Simulation summary

r2SCAN+rVV10 gives trigonal RbNiInCl6 in P312 a highest spin magnetic moment among all atomic sites of 1.630 μB.
hybrid DFT (HSE06) predicts that the monoclinic magnesium sesquicarbide (0 1 0) surface in C2/m (11.6 Å film) has a theoretical minimum direct band gap of 2.602 eV.
EV93 gives Sb substituting for Mo (site 1 of 3) in WMo5N6 in R32 (1 in 20) a N(E) within ~0.4 eV of E_F of 0.531 states/eV per atom.
DFT (PBEsol) gives Na3VTe4 in R3m (remark: doubtful: the gap is so narrow that the bands may be crossed or inverted) a theoretical E_gap of 0.04 eV.
DFT (LDA) predicts that the monoclinic Ge5Si (0 1 0) surface in P21/m (4.0 Å film, hydrogen-capped) has an E_vac − E_CBM of 3.18 eV.
r2SCAN+D3(BJ) predicts that a two-dimensional structure of monoclinic bismuth selenoiodide in P21/m (2 layers) has an E_vac − E_CBM of 4.49 eV. As measured, BiSeI (Pnma) has an electron affinity of 4.1 eV (film, UPS ionisation energy minus the measured optical gap).
DFT (LDA) gives tetragonal Co3NiSi8 in P4/mmm a N(E) within ~0.4 eV of E_F of 0.286 states/eV per atom.
rSCAN predicts that δ-Al3Ni2 has a N(E) within ~0.4 eV of E_F of 0.276 states/eV per atom.
DFT (r2SCAN) predicts that cubic PtBiAs in P213 has a volume per atom of 21.8 A^3/atom.
DFT (r2SCAN) predicts that the orthorhombic Ag2GeS2Se (1 0 0) surface in Cmc21 (11.8 Å film) has an E_vac − E_CBM of 4.28 eV.
PET-OMAD-S (machine-learned potential) gives a Ga_Ge center (8-fold site) in tetragonal Sr5Ge3 in I4/mcm (1 in 12) a ΔE_sub of 0.81 eV.
DFT (LDA) gives the tetragonal PdCuAsO (1 0 0) surface in P4/nmm (5.8 Å film) a work function of 5.21 eV.
DFT (r2SCAN) predicts that the tetragonal LaRu2SiAs (1 0 0) surface in I4mm (6.3 Å film) has a surface energy per unit area of 1.90 J/m².
hybrid DFT (HSE06) gives a neutral V_Ir center (13-fold site) in tetragonal Ti2Ir6B in P4/mmm (36-atom cell) a N(E) within ~0.4 eV of E_F of 0.291 states/eV per atom.
DFT (PBEsol) predicts that a slab model of the (110) surface of Ta2WCu (about 9 Å thick, with Rh for the outermost Cu) has a N(E) within ~0.2 eV of E_F of 0.798 states/eV per atom.
MS1 predicts that the orthorhombic Sr3Pd2As3 (0 0 1) surface in Cmcm (7.9 Å film) has a work function of 3.98 eV.
PET-OMat-S (machine-learned potential) gives the (10-10) surface of NiCu2Zn3 in P-3m1 (3.5 Å film) a surface energy per unit area of 1.28 J/m².
DFT (PBEsol) gives a two-dimensional structure of rhombohedral RhMn3Te8 in R-3m (2 layers) a work function of 4.92 eV.
GW (G₀W₀@r2SCAN) predicts that the tetragonal NaAlSe2 (1 1 0) surface in I-42d (4.7 Å film) has a theoretical E_gap of 5.31 eV.
r2SCAN+SOC predicts that the (010) surface of Y6BS5 in C2/m (11.6 Å film) has a theoretical E_gap of 0.00 eV.
vdW-DF-cx predicts that a neutral V_Mg center (site 5 of 5) in hexagonal Mg15Sb in P-6m2 (48-atom cell) has a N(E) within ~0.4 eV of E_F of 0.409 states/eV per atom.
HSE03 predicts that the tetragonal TiTa4Mo5 (1 1 0) surface in P4/mmm (9.0 Å film) has a N(E) within ~0.2 eV of E_F of 0.751 states/eV per atom.
MN15-L gives a Li_Ni center in CuAl2-type Ta2Ni in I4/mcm (25% Li) a N(E) within ~0.4 eV of E_F of 0.945 states/eV per atom.
DFT (PBEsol) predicts that the tetragonal potassium uranate (0 0 1) surface in I4/mmm (19.8 Å film) has a surface energy per unit area of 0.21 J/m².
r2SCAN+SOC predicts that the orthorhombic Ca2SnSe4 (0 1 0) surface in Pbam (11.7 Å film) has a theoretical E_gap of 0.89 eV.
OFR2 gives a neutral V_Pt center (site 1 of 4) in tetragonal MgPt9Al2 in P4/mmm (48-atom cell) a N(E) within ~0.4 eV of E_F of 0.669 states/eV per atom.
DFT (PBEsol) gives orthorhombic ordered Ba0.75Ca0.25S in Cmmm a volume per atom of 29.6 A^3/atom.
HSE06@PBE gives the tetragonal MgZn2S3 (1 0 0) surface in I-4m2 (3.8 Å film) a theoretical minimum direct band gap of 4.114 eV.
hybrid DFT (HSE06) gives a neutral La_In center in tetragonal CaLa2In in P4/mmm (32-atom cell, from the pure elements) (remark: doubtful: it includes the strain energy of another functional's geometry) an E_f of 2.60 eV.
hybrid DFT (HSE06) gives the trigonal V2W7 (10-10) surface in P-3m1 (3.8 Å film) a work function of 4.25 eV.
DFT (PBEsol) gives the trigonal LiLuTe2 (11-20) surface in P-3m1 (4.2 Å film) a surface energy per unit area of 0.43 J/m².
PET-MAD-S 1.6 (machine-learned potential) gives trigonal LaYGa2Al2 in P-3m1 a volume per atom of 22.7 A^3/atom.